Simulation summary

We ran PBEsol on hexagonal Zr3CoPtNiAl3 (P-6, no. 174) and found that its DOS within ~0.2 eV of EF is 0.473 states/eV per atom, its G_Hill is 63.10 GPa, its Hill-averaged Young's modulus is 167.0 GPa, its elastic tensor component C11 is 245.0 GPa, its elastic tensor component C12 is 86.64 GPa and its elastic tensor component C13 is 144.1 GPa. When BaCu3O4 (Cmmm) is calculated with PBEsol+D3(BJ), the DOS within ~0.2 eV of EF is 0.333 states/eV per atom, the spin polarization around the Fermi energy is 1.31 % and the largest atomic spin magnetic moment is 0.216 μB. When Ga2AlAsSb2 (I-4m2) (-3% uniaxial strain along [110]) is calculated with mBEEF, the DOS within ~0.2 eV of EF is 0.362 states/eV per atom and the tension-positive uniaxial stress is -3.404 GPa. We ran LDA (VWN) on hexagonal SrPdP (P6_3/mmc, no. 194) and found that its DOS within ~0.2 eV of EF is 0.613 states/eV per atom. We ran HSEsol on tetragonal BaAlIn3 (I4mm, no. 107) and found that its DOS within ~0.2 eV of EF is 0.211 states/eV per atom. We ran r2SCAN on V3B4 (Immm) (+1% uniaxial strain along [100]) and found that its DOS within ~0.2 eV of EF is 0.383 states/eV per atom, its E_strained − E_unstrained is 1.603 meV/atom and its tension-positive uniaxial stress is 6.088 GPa. When orthorhombic Ca2RhNiZn (Imm2, no. 44) (P = 9 GPa) is calculated with r2SCAN, the DOS within ~0.2 eV of EF is 0.381 states/eV per atom. When Mo (Im-3m) (-1% uniaxial strain along [110]) is calculated with LDA, the DOS within ~0.2 eV of EF is 0.624 states/eV per atom, the average Fermi velocity is 8.159 10⁵ m/s, the ħω_p (directional average) is 9.116 eV, the product of resistivity and electron mean free path, averaged over directions is 5.630 10⁻¹⁶ Ω m², the E_strained − E_unstrained is 1.614 meV/atom and the tension-positive uniaxial stress is -3.188 GPa. Experiment gives Mo (Im-3m) a product of resistivity and mean free path of 6.2 10⁻¹⁶ Ω m² (film, 295 K, by Fuchs' model, Fuchs-Sondheimer fit of resistivity against thickness). Experiment gives unstrained Mo (Im-3m) a plasma energy of 7.2 eV (295 K, Drude fit). When tetragonal CrFePt2 (I-4m2, no. 119) is calculated with r2SCAN, the DOS within ~0.2 eV of EF is 0.686 states/eV per atom, the average Fermi velocity is 3.168 10⁵ m/s, the spin polarization around the Fermi energy is -60.86 % and the largest atomic spin magnetic moment is 3.340 μB. When Co7In (Fm-3m) (on the lattice of Rh7In) is calculated with r2SCAN+rVV10, the DOS within ~0.2 eV of EF is 1.032 states/eV per atom, the spin polarization around the Fermi energy is -67.77 % and the largest atomic spin magnetic moment is 2.045 μB. When rhombohedral KNa2Hg3SbP (R3m, no. 160) (fixed KNa2Au3SbP cell) is calculated with r2SCAN, the DOS within ~0.2 eV of EF is 0.601 states/eV per atom. We ran vdW-DF3-opt1 on cubic CuAl7 (Fm-3m, no. 225) (fixed AgAl7 cell) (remark: doubtful) and found that its DOS within ~0.2 eV of EF is 0.333 states/eV per atom. When hexagonal Zr3Ti3Ge2Sb (P-62m, no. 189) is calculated with PBEsol, the DOS within ~0.2 eV of EF is 0.443 states/eV per atom, the G_Hill is 72.49 GPa, the Hill-averaged Young's modulus is 184.8 GPa, the elastic tensor component C11 is 235.2 GPa, the elastic tensor component C12 is 82.54 GPa and the elastic tensor component C13 is 103.7 GPa. When WTiMoS6 (P3m1) is calculated with LDA+SOC, the DOS within ~0.2 eV of EF is 0.195 states/eV per atom. When WMn2Pt (P4/mmm) (+0.8% uniaxial strain along [110]) is calculated with PBEsol+SOC, the DOS within ~0.2 eV of EF is 0.814 states/eV per atom, the largest atomic spin magnetic moment is 1.170 μB and the largest orbital moment magnitude on any atom is 0.018 μB. When hexagonal tantalum disilicide is calculated with HSE06, the DOS within ~0.2 eV of EF is 0.262 states/eV per atom.